Task: estimate the PBEsol result for tetragonal TaMn4Al3 [P4/mmm].
Answer: lowest ω_opt(Γ) (< 0 if imaginary) 97.36 cm⁻¹

Q: What does PBEsol give for orthorhombic molybdenum monoarsenide [Cmcm]?
A: The B0 is 201 GPa.

Q: What does PET-OMat-S (machine-learned potential) give for CoIrNi4Zn2C2 [I4/mmm]?
A: The lowest ω_opt(Γ) (< 0 if imaginary) is 57.69 cm⁻¹.

Q: What does PET-OMat-S (machine-learned potential) give for tetragonal La2Sb [I4/mmm]?
A: The average volume per atom is 33 Å^3/atom.
When it is measured, the volume is 32.32 Å³/atom (diffraction).

Task: estimate the AM05 result for triclinic Mg3ZnAl2P2N8 [P1].
Answer: average electron effective mass 0.38 m₀

Task: estimate the r²SCAN+D3(BJ) result for triclinic C4H5IN2O [P-1] ((010) plane strained biaxially by -1.5%).
Answer: harmonic mean of the directional hole effective masses 3.159 m₀, E(ε) − E(0) 0.463 meV atom⁻¹ and mean in-plane normal stress in the tension-positive convention -0.434 GPa

Q: What does r2SCAN give for orthorhombic BaCaAl4Se4Te4 [C222] (under uniaxial strain of -0.75% in the [010] direction)?
A: The average electron effective mass is 0.44 m₀.

Q: What does HSE06 give for trigonal Mn6CN2 [P-31m] (at 5 GPa) (remark: doubtful)?
A: The average volume per atom is 11 Å^3/atom.

Task: estimate the vdW-DF-C09 result for tetragonal strontium orthoplumbate [I4/mmm].
Answer: harmonic mean of the directional hole effective masses 1.454 m₀, polycrystalline shear modulus in the Voigt-Reuss-Hill approximation 54.20 GPa, E_VRH 138.0 GPa, C11 194.4 GPa and C12 32.21 GPa

Task: estimate the GFN1-xTB (tight binding) result for monoclinic RhCu7 [P2/m] (remark: doubtful: it relaxed to a cell whose proportions differ from the given one's by over 8%).
Answer: average volume per atom 14 Å^3/atom

Q: What does r2SCAN give for Fe6Cu3PdNi2 [P4/mmm] (-1.5% biaxial strain in the (001) plane)?
A: The magnetization M is 1.6 Bohr magnetons per atom.

Q: What does HSE06 give for cubic NaBaCoH6 [F-43m] (strained +1.12% in shear between [110] and [001]) (remark: doubtful)?
A: The average electron effective mass is 1.05 m₀.

Task: estimate the PBEsol result for hexagonal Ti3VAl2N2 [P-6m2].
Answer: average volume per atom 13 Å^3/atom

Task: estimate the HSE06+BSE result for post-aragonite calcium carbonate (at 6 GPa).
Answer: binding energy Eb of the lowest-energy direct exciton 1.735 eV, lowest dipole-allowed exciton energy 5.816 eV and 589 nm refractive index with excitonic contributions included 1.862
As measured, CaCO3 (calcite) at ambient pressure has a refractive index of 1.658 (at 589 nm, one index of a birefringent crystal).

Task: estimate the rev-vdW-DF2 result for CoBiS3 [C2/m].
Answer: formation enthalpy -0.4 eV atom⁻¹

Q: What does vdW-DF2 give for monoclinic W2ZrS5Te [Cm]?
A: The average volume per atom is 24 Å^3/atom.

Task: estimate the PBEsol result for tetragonal Bi3O4I [P4/mmm] (remark: without LO-TO splitting).
Answer: maximum zone-center phonon frequency (no LO-TO splitting) 479 cm⁻¹

Task: estimate the PBEsol result for Ti3Cu4 [I4/mmm].
Answer: average volume per atom 13 Å^3/atom
In the lab, Ti3Cu4 (I4/mmm) shows a volume of 13.86 Å³/atom (diffraction).

Task: estimate the r2SCAN result for BAl4P4As [R3m].
Answer: average electron effective mass 0.20 m₀

Task: estimate the AM05 result for cubic CrIr3 [Pm-3m].
Answer: calculated bandgap energy 0.0 eV

Task: estimate the PBEsol result for orthorhombic Zr3Hf2TiGe2P [Amm2] (Amm2 atomic arrangement with 67% mixed pairs).
Answer: average volume per atom 18 Å^3/atom

Q: What does r2SCAN give for triclinic ordered Pd5Se0.5S3.5 [P1] (under uniaxial strain of -2% in the [010] direction)?
A: The first-shell Pd bond distance (max.) is 2.686 Å and the average transverse strain is 0.855 %.

Q: What does PBEsol give for AlB2-type tantalum diboride [P6/mmm]?
A: The average DOS within approximately ±0.4 eV of the Fermi level is 0.329 states/eV per atom, the polycrystalline shear modulus in the Voigt-Reuss-Hill approximation is 210.7 GPa, the E_VRH is 518.0 GPa, the C11 is 626.6 GPa, the C12 is 147.6 GPa and the C13 is 212.5 GPa.
When it is measured, the shear modulus is 228 GPa (powder) and the Young's modulus is 551 GPa (powder).

Task: estimate the TM result for cubic HfNi4Li [F-43m].
Answer: average volume per atom 12 Å^3/atom